Crystal & Space group & Case & Functional & Remark & Result & expt. \\
\hline
PbTiO2Te & P4/mmm & - & SevenNet-0 (machine-learned potential) & - & modulus of rigidity (Hill average) 29.61 GPa; Young's modulus (Voigt–Reuss–Hill average) 79.84 GPa; elastic stiffness constant C11 208.4 GPa; elastic stiffness constant C12 140.9 GPa; elastic stiffness constant C13 19.87 GPa; elastic stiffness constant C33 109.4 GPa & - \\
RuCoPtSi6 & Cmmm & - & MACE-MPA-0 (machine-learned potential) & - & modulus of rigidity (Hill average) 22.38 GPa; Young's modulus (Voigt–Reuss–Hill average) 63.96 GPa; maximum phonon frequency at Γ (simulation cell) 360.2 cm-1; ΔE relative to the I4mm configuration -1.644 meV per atom & - \\
RbCsPtI6 & F-43m & - & GGA-PBEsol & - & modulus of rigidity (Hill average) 5.97 GPa; Young's modulus (Voigt–Reuss–Hill average) 15.35 GPa; elastic stiffness constant C11 17.05 GPa; elastic stiffness constant C12 9.29 GPa; elastic stiffness constant C44 7.97 GPa & - \\
orthorhombic V₄CN₃ & Pmmm, orthorhombic & - & MACE-MPA-0 (machine-learned potential) & - & modulus of rigidity (Hill average) 126.0 GPa; Young's modulus (Voigt–Reuss–Hill average) 332.2 GPa & - \\
monoclinic ordered In₀.₅GaAl₀.₅O₃ & Cm, monoclinic & - & SevenNet-l3i5 (machine-learned potential) & - & modulus of rigidity (Hill average) 63.77 GPa; Young's modulus (Voigt–Reuss–Hill average) 166.9 GPa; isotropic Poisson ratio (VRH) 0.309; aggregate compressional wave velocity VP 6.534 km s⁻¹; vt (polycrystal) 3.437 km s⁻¹; θD from elastic constants 505.4 K & - \\
rhombohedral Y₄AgHg₂Ga & R-3m, rhombohedral & - & MACE-MPA-0 (machine-learned potential) & - & modulus of rigidity (Hill average) 24.57 GPa; Young's modulus (Voigt–Reuss–Hill average) 65.16 GPa; elastic stiffness constant C11 101.5 GPa; elastic stiffness constant C12 46.45 GPa; elastic stiffness constant C13 39.51 GPa; elastic stiffness constant C33 108.4 GPa & - \\
hexagonal CdSe & - & - & PBE+D4 & - & modulus of rigidity (Hill average) 13.34 GPa; Young's modulus (Voigt–Reuss–Hill average) 36.67 GPa; elastic stiffness constant C11 67.05 GPa; elastic stiffness constant C12 42.37 GPa; elastic stiffness constant C13 35.53 GPa; elastic stiffness constant C33 79.21 GPa & shear modulus = 15.3 GPa, Young's modulus = 50 GPa, C11 = 74 GPa (single crystal, 298 K), C12 = 45.2 GPa (hexagonal, single crystal, constant electric field), C13 = 39.3 GPa (single crystal, 298 K), C33 = 84.51 GPa (single crystal, 300 K) \\
CoPt & Pm-3m & - & EAM (force field) & doubtful: the cell is unstable against strain in DFT & modulus of rigidity (Hill average) 40.97 GPa; Young's modulus (Voigt–Reuss–Hill average) 116.1 GPa; elastic stiffness constant C11 245.7 GPa; elastic stiffness constant C12 226.7 GPa; elastic stiffness constant C44 95.88 GPa; isotropic Poisson ratio (VRH) 0.417 & CoPt (phase not stated): Young's modulus = 196.13 GPa (tempered after quenching, partly ordered) \\
tetragonal YGa₂AlN₄ & P-42m, tetragonal & - & PET-MAD-S 1.6 (machine-learned potential) & - & modulus of rigidity (Hill average) 69.31 GPa; Young's modulus (Voigt–Reuss–Hill average) 182.6 GPa; elastic stiffness constant C11 230.8 GPa; elastic stiffness constant C12 137.8 GPa; elastic stiffness constant C13 135.4 GPa; elastic stiffness constant C33 219.6 GPa & - \\
orthorhombic BaCdOS & Cmcm, orthorhombic & - & MACE-MPA-0 (machine-learned potential) & - & modulus of rigidity (Hill average) 18.83 GPa; Young's modulus (Voigt–Reuss–Hill average) 50.84 GPa; isotropic Poisson ratio (VRH) 0.350; aggregate compressional wave velocity VP 3.848 km s⁻¹; vt (polycrystal) 1.849 km s⁻¹; θD from elastic constants 219.4 K & - \\
Ni3Ru & R-3m & - & PET-OMat-S (machine-learned potential) & - & modulus of rigidity (Hill average) 101.6 GPa; Young's modulus (Voigt–Reuss–Hill average) 263.7 GPa; elastic stiffness constant C11 381.4 GPa; elastic stiffness constant C12 159.5 GPa; elastic stiffness constant C13 125.2 GPa; elastic stiffness constant C33 378.8 GPa & - \\
TiSi5C6 & P3m1 & - & GGA-PBE & - & modulus of rigidity (Hill average) 97.67 GPa; Young's modulus (Voigt–Reuss–Hill average) 252.2 GPa; elastic stiffness constant C11 431.0 GPa; elastic stiffness constant C12 103.0 GPa; elastic stiffness constant C13 68.71 GPa & - \\
cubic ZrSiO₄ & F-43m, cubic & - & PBE+U & - & modulus of rigidity (Hill average) 20.20 GPa; Young's modulus (Voigt–Reuss–Hill average) 56.88 GPa; elastic stiffness constant C11 120.5 GPa; elastic stiffness constant C12 93.85 GPa; elastic stiffness constant C44 26.70 GPa & ZrSiO4 (phase not stated): shear modulus = 109 GPa (isotropic average); ZrSiO4 (zircon, I41/amd): Young's modulus = 195 GPa (298 K) \\
1T-ZrSe₂ & - & in the unit cell of SnSe₂ & PBE+D3(BJ) & - & modulus of rigidity (Hill average) 23.97 GPa; Young's modulus (Voigt–Reuss–Hill average) 56.78 GPa; elastic stiffness constant C11 97.54 GPa; elastic stiffness constant C12 15.38 GPa; elastic stiffness constant C13 7.27 GPa & - \\
monoclinic WTa₃Si₂Ge₂ & Pm, monoclinic & - & SevenNet-0 (machine-learned potential) & doubtful: it relaxed to a cell whose proportions differ from the given one's by over 8% & modulus of rigidity (Hill average) 46.74 GPa; Young's modulus (Voigt–Reuss–Hill average) 128.9 GPa; isotropic Poisson ratio (VRH) 0.379; aggregate compressional wave velocity VP 4.543 km s⁻¹; vt (polycrystal) 2.005 km s⁻¹; θD from elastic constants 264.3 K & - \\
monoclinic Ge₁₃C₃ & Cm, monoclinic & - & MACE-MPA-0 (machine-learned potential) & - & modulus of rigidity (Hill average) 33.15 GPa; Young's modulus (Voigt–Reuss–Hill average) 88.48 GPa & - \\